Calculated properties

| crystal | symmetry | system | method | remark | calculated band-gap energy [eV] | observed |
|---|---|---|---|---|---|---|
| C6H4IN3 | #43 | - | HSE06+D3(BJ) | - | 4.02 | - |
| Y2CBrCl | #8 | R3m configuration | vdW-DF2 | - | 1.00 | - |
| Zr5Te4 | #87 | - | vdW-DF-C09 | - | 0.00 | - |
| InAl3PSb3 | #160 | - | PBE0 | - | 1.54 | - |
| Y6PdIn2 | #189 | - | r²SCAN | - | 0.00 | - |
| MgCd3Se4 | #11 | - | HSEsol | - | 0.59 | - |
| LaBi2O4Cl | #123 | - | HSE06 | - | 2.19 | LaBi2O4Cl (P21/c): band gap 2.79 eV (powder, optical absorption edge) |
| C4H12Br4FeAs | F-43m | - | revPBE0 | doubtful: the step to a band edge, which was taken from another method's bands, may not hold here | 3.98 | - |
| KScSe2 | #127 | - | MS1 | - | 1.37 | - |
| C14H10N2 | #14 | - | HSE06+D3(BJ) | - | 3.40 | - |
| Ir4CoAl5 | #123 | biaxially strained by -1.2% in the (001) plane | r²SCAN | - | 0.00 | - |
| PbZnS2 | #122 | - | r2SCANh | - | 2.03 | - |
| CdAl2O4 | #160 | - | WC | - | 1.96 | - |
| CTe2 | #62 | - | DD-PBE0+SOC | - | 1.34 | - |
| C16H10HgN4S4 | #5 | biaxially strained by -2.4% in the (001) plane | HSE06+D3 | - | 3.49 | - |
| V4Se7S | #156 | ferromagnetic | HSE06+D3(BJ) | - | 0.00 | - |